First-principles data

PBE gives BaSi (Cmcm) a lattice parameter a of 5.042 angstrom, a b lattice parameter of 12.12 angstrom, a c of 4.148 angstrom, a crystallographic density Dx of 4.334 g/cm^3, a mean NN distance of 2.957 angstrom and a smallest interatomic separation of 2.501 angstrom. Measurements on it find a = 5.028, b = 11.929, c = 4.131 Å (diffraction, on the paper's own axes) and a density of 4.433 g/cm³ (X-ray).

TPSS gives the (010) surface of SnSiO4 (Cmmm) (16.1 Å film) an E_vac − E_CBM of 5.51 eV.

PET-OMat-S (machine-learned potential) predicts that an atomically thin sheet of In6TeS5 has a formation energy per atom of -0.50 eV atom⁻¹.

PBE gives a neutral Ta vacancy (site 2 of 3) in TaC (P63mc) (36-atom cell) a density of states N(E) averaged over approximately EF ± 0.4 eV of 0.403 states/eV per atom.

PBEsol gives the (11-20) trigonal Ga2NP surface (P3m1, no. 156) (film thickness 7.0 Å) an E_vac − E_CBM of 4.24 eV.

LDA gives orthorhombic TaRe (Cmmm, no. 65) a volume of 15.6 A^3/atom.

SevenNet-l3i5 (machine-learned potential) predicts that a H_i^0 center in CdI2-type iron(II) iodide (iron-rich, 27 atoms/cell) (remark: doubtful: it includes the strain energy of another functional's geometry) has a formation energy of 1.39 eV.

PBE gives O substituting for N (next to 2 Ge and 1 Si) in Ge3Si3N8 (R3) (1 in 16) a total spin moment ms of the cell of 0.926 μ_B and a maximum atom-resolved spin moment of 0.189 μ_B.

r²SCAN0+D4 gives cubic silver oxide a calculated energy gap of 2.13 eV. Experiment gives it a band gap of 1.2 eV.

SCAN predicts that potarite (PdHg) has a density of states N(E) averaged over approximately EF ± 0.4 eV of 0.287 states/eV per atom.

PET-OMat-S (machine-learned potential) gives trigonal NiCuAl (P3m1, no. 156) a polycrystalline shear modulus in the Voigt-Reuss-Hill approximation of 52.13 GPa, a Young's modulus E in the Hill approximation of 138.4 GPa, an elastic constant C11 of 200.2 GPa, an elastic constant C12 of 98.80 GPa, an elastic constant C13 of 83.28 GPa and an elastic constant C33 of 278.4 GPa.

SevenNet-0 (machine-learned potential) predicts that rhombohedral Sc3In2N5 (R-3m, no. 166) has an elastic constant C44 of 70.95 GPa.

LDA gives cubic ZrOS (zirconium oxysulfide) (P2_13, no. 198) a lattice parameter a of 5.644 angstrom. Measurements on ZrOS (P213) find a = 5.7 Å (cubic).

PET-OMat-S (machine-learned potential) predicts that the (11-20) trigonal Ge2Si surface (P3m1, no. 156) (H-terminated 5.9 Å slab) has a surface energy referenced to the bulk and molecular H2 of 0.177 J/m^2.

r2SCAN predicts that a Pt_Li center (site 1 of 3) in cubic Li2MgSi (P-43m, no. 215) (site fraction 1/16) has a ΔE_sub of -0.76 eV.

PBE+D3(BJ) gives Bi substituting for Ti in TiSnF8 (Cmmm) (1 in 4) a lattice parameter a of 5.731 angstrom, a b lattice parameter of 8.416 angstrom, a c of 5.731 angstrom, an average distance from the dopant site to its 6 nearest neighbors of 2.139 angstrom and a relative variation of the volume per atom of 5.297 %.

PBEsol predicts that the (100) tetragonal Ni2TlSe2 surface (I4/mmm, no. 139) (film thickness 7.6 Å) has a mean NN distance of 2.514 angstrom, a distance between the top and bottom atomic planes of the slab of 6.151 angstrom and a smallest interatomic separation of 2.240 angstrom.

PBE gives the (001) face of tetragonal CaMoO4 (calcium molybdate) (I4_1/a, no. 88) (film thickness 8.3 Å) an E_vac − E_VBM of 7.13 eV.

r2SCAN predicts that a v_Ca^0 center (next to 12 Al and 4 Cu) in tetragonal Ca2CuAl7 (P4mm, no. 99) (40-site supercell) has a density of states N(E) averaged over approximately EF ± 0.4 eV of 0.276 states/eV per atom.

PBEsol predicts that tetragonal Cs2IBr (P4/mmm, no. 123) has a calculated widest DOS gap near the Fermi level EF of 3.989 eV and a calculated HOMO-LUMO energy gap ΔEHL of 3.989 eV.

MEAM (force field) predicts that trigonal CSi3 (P3m1, no. 156) has a volume of 15.2 A^3/atom.

PET-OMat-S (machine-learned potential) predicts that a v_Al^0 center (site 1 of 2) in hexagonal Laves phase zirconium dialuminide (aluminum-rich, 36 atoms/cell) has a formation energy of 1.68 eV.

vdW-DF predicts that the (11-20) surface of LaCo2Ge (R-3m) (6.1 Å film) (remark: doubtful: it includes the strain energy of another functional's geometry) has a specific surface energy of 1.29 J/m^2.

HSE06 gives orthorhombic Ca2Ge (dicalcium germanide) (Pnma, no. 62) a calculated energy gap of 0.75 eV.